Computed values

When Ti2HfP4 [Immm] is calculated with DFT (PBEsol), the theoretical density is 6.263 g/cm3, the avg. NN distance r_NN is 2.472 angstrom, the a is 3.339 angstrom, the unit-cell parameter b is 3.387 angstrom, the c is 18.66 angstrom and the average P-site bond length (first coordination sphere) is 2.461 angstrom.

We ran DFT (PBEsol) on MgWN2 [P63/mmc] (+2% biaxial strain in the (0001) plane) (remark: doubtful: two programs disagree under PBEsol) and found that its conduction-band effective mass is 0.43 mₑ.

We ran r2SCAN meta-GGA on Al2CuAgS4 [I-42m] (at a pressure of 20 GPa) and found that its conduction-band effective mass is 0.48 mₑ.

When Cd2Mg2Cs4Sb3P [Fmm2] (at a pressure of 1.5 GPa) is calculated with MACE-MPA-0 (machine-learned potential), the atomic volume is 33.8 Å^3/atom.

When AlAu [P2_13] is calculated with r2SCAN meta-GGA, the theoretical density is 11.24 g/cm3, the avg. NN distance r_NN is 2.606 angstrom, the a is 5.096 angstrom and the ⟨d⟩ from the Au site to its 13 NNs is 2.944 angstrom. In experiments on AlAu (distorted MnP (B31) type, P21/m), the density is 11 g/cm³ (X-ray density, Guinier X-ray diffraction).

We ran MACE-MPA-0 (machine-learned potential) on Ru2CeBP [Cmcm] and found that its formation energy per atom is -0.71 eV atom⁻¹.

We ran r2SCAN meta-GGA on D0a Ni3Mo (+1.6% equibiaxial strain in (001)) and found that its a is 4.265 angstrom, its unit-cell parameter b is 5.057 angstrom, its c is 4.362 angstrom, its theoretical density is 9.602 g/cm3, its avg. NN distance r_NN is 2.497 angstrom and its shortest bond length from Mo to its first coordination sphere is 2.507 angstrom. Experiment gives Ni3Mo (Pmmn) a = 4.228, b = 5.064, c = 4.448 Å (diffraction, on the paper's own axes).

We ran MACE-MPA-0 (machine-learned potential) on AlIn3P4 [R-3m] (at a pressure of 6 GPa) and found that its atomic volume is 18.7 Å^3/atom.

We ran HSEsol on Al4Pt5PdCa2 [Cmmm] (remark: doubtful) and found that its DOS within ~0.4 eV of E_F is 0.205 states/eV per atom.

We ran GW (G0W0 from HSE06) on Zn2Be4Se5Te [P3m1] (-0.5% equibiaxial strain in (0001)) and found that its computed band gap is 3.46 eV.

When Mn2SeTe [Pmmn] (on the lattice of Cd2SeTe) is calculated with rSCAN, the DOS within ~0.2 eV of E_F is 0.079 states/eV per atom, the spin polarization around the Fermi energy is 99.52 % and the largest local magnetic moment (spin contribution) is 4.535 μB.

When SnNiCo2 [P4/mmm] is calculated with GAM, the DOS within ~0.2 eV of E_F is 1.691 states/eV per atom, the mean Fermi velocity ⟨v_F⟩ is 1.815 10⁵ m/s, the spin polarization around the Fermi energy is -71.63 % and the largest local magnetic moment (spin contribution) is 1.638 μB.